DFT results

At the HSE level, GaMg3C (space group Pm-3m) shows an atomic volume of 17.0 Å³/atom.
At the vdW-DF3-opt1 level, V2ZrC2 (space group R-3m) (keeping the TaV2C2 lattice) shows an electronic density of states near the Fermi level (within about 0.2 eV) of 0.462 states/eV per atom.
According to GGA-PBEsol, Cd2MgBeTe4 (space group P-42m) has a ΔEf of -0.45 eV/atom.
At the MACE-MPA-0+D3(BJ) (machine-learned potential) level, bismuth sesquioxide (space group R-3c) shows an atomic volume of 16.4 Å³/atom. Measurements on Bi2O3 (P-421c) find a volume of 16.91 Å³/atom (diffraction).
According to PET-MAD-S 1.6 (machine-learned potential), Ti2YN3 (space group I4/mmm) has an incompressibility of 200 GPa.
At the HSE level, AgNiTi (space group I4mm) (remark: without LO-TO splitting) shows an ω_max(Γ) of 264 1/cm.
At the WC level, cubic hafnium(IV) oxide (space group Fm-3m) shows a lowest zone-center optical phonon frequency (negative if imaginary) of 255.5 1/cm.
According to HSE, CrWPt10 (space group I4/mmm) (remark: doubtful) has a total magnetic moment per atom of 0.36 μB/atom.
According to r²SCAN+rVV10, L12 MnNi3 (space group Pm-3m) (+1% uniaxial strain along [001]) has an electronic density of states near the Fermi level (within about 0.2 eV) of 0.486 states/eV per atom, an average band velocity magnitude at EF of 4.659 10⁵ m/s, a DOS spin polarization near EF of -26.35 %, a maximum local spin moment of 3.603 μB, an E_strain of 0.584 meV per atom and a tension-positive uniaxial stress of 1.761 GPa. In experiments on unstrained MnNi3 (Pm-3m), the ordered moment is 3.2 μB (for Mn, ordered alloy).
At the HSE level, Sn3Pt4Ti4Si (space group Pmm2) (keeping the Ti4Pt4Ge3Si lattice) shows a calculated energy band gap of 1.53 eV.
At the GGA-PBEsol level, Au2Nb2Sr (space group I4/mmm) shows a ΔEf of -0.04 eV/atom.
At the r²SCAN level, Na2Rb3CsP2 (space group P3m1) shows a calculated energy band gap of 0.69 eV.